With r²SCAN, we obtain for SnMn4As3 (Pmmn, orthorhombic) a volume of 18.1 Å³/atom.
With r2SCAN+D4, we obtain for bismuth oxyselenide (P-3, trigonal) a volume of 20.5 Å³/atom. In the lab, Bi2O2Se (I4/mmm) shows a volume of 18.49 Å³/atom (diffraction).
Calculations on LaO2 (Pa-3) with PBE yield a volume of 16.8 Å³/atom.
Calculations on TiYRb2Cl6 (P-3m1, trigonal) with r2SCAN+U yield a volume of 28.9 Å³/atom.